Simulation summary

## Mo3RbTe3 [P63/m]
PET-OMAD-S (machine-learned potential) results
volume: 27.3 Å³/atom

## Mo2S3Se [P21/m]
PET-MAD-S 1.6+D3(BJ) (machine-learned potential) results
volume: 18.6 Å³/atom

## Au2Ga3Ba [P-3m1]
PBEsol results
volume: 22.0 Å³/atom

## Ti2NbVO8 [P1]
PBEsol results
volume: 10.6 Å³/atom

## In2GaAlP3Sb [Pmm2]
PBEsol results
volume: 24.7 Å³/atom

## ordered Hf0.5Zr0.5Cl4 [P2]
PBE+D3(BJ) results
volume: 27.4 Å³/atom

## Sb2Se3 [Pnma]
PET-OMAD-S+D3(BJ) (machine-learned potential) results
volume: 24.6 Å³/atom
lab value: volume 26.92 Å³/atom (diffraction)

## Bi2Pb2Te5 [Cm]
PET-OMAD-S (machine-learned potential) results
volume: 34.8 Å³/atom